Calculated properties

Within DFT (PBEsol), La5AlO9 (P3m1) is found to have an atomic volume of 14.9 Å3/atom.
Within r2SCAN+D3(BJ), AsI3 (R-3) (at 2 GPa) is found to have an atomic volume of 33.8 Å3/atom. Experimentally, AsI3 (R-3) at ambient pressure has a volume of 40.19 Å³/atom (diffraction).
Within DFT (PBEsol), Zr2CN (P4/mmm) is found to have an atomic volume of 12.3 Å3/atom.
TiCo2Al (P4/mmm) (-4.5% uniaxial strain parallel to [001]) was studied in SevenNet-0 (machine-learned potential), where its atomic volume equals 12.3 Å3/atom.
Within rev-vdW-DF2, ZrMoSe4 (P-6m2) is found to have an atomic volume of 22.8 Å3/atom.
ordered Ta0.5Nb0.5WS4 (Pmm2) was studied in GFN1-xTB (tight binding), where its atomic volume equals 16.6 Å3/atom.
ordered Si0.5Ge0.5 (Cm) (-0.8% uniaxial strain parallel to [010]) was studied in SevenNet-0 (machine-learned potential), where its atomic volume equals 21.8 Å3/atom.
Si2CN4 (Aea2) (+2.4% biaxial strain in the (001) plane) was studied in GFN1-xTB (tight binding), where its atomic volume equals 14.7 Å3/atom.
Ca2Hf2SiCl5 (Immm) was studied in DFT (PBE), where its atomic volume equals 23.9 Å3/atom.
ordered Cd0.5Zn0.5Ga2O4 (F-43m) (+2.4% uniaxial strain parallel to [110]) was studied in DFT (PBEsol), where its atomic volume equals 11.1 Å3/atom.
MnB2 (P6/mmm) was studied in CHGNet 0.3.0 (machine-learned potential) (remark: not the ground state), where its atomic volume equals 7.5 Å3/atom. In the lab, it shows a volume of 7.92 Å³/atom (diffraction).
AlB7As8 (Pmm2) was studied in GFN1-xTB (tight binding) (remark: doubtful: it relaxed to a cell whose proportions differ from the given one's by over 8%), where its atomic volume equals 17.3 Å3/atom.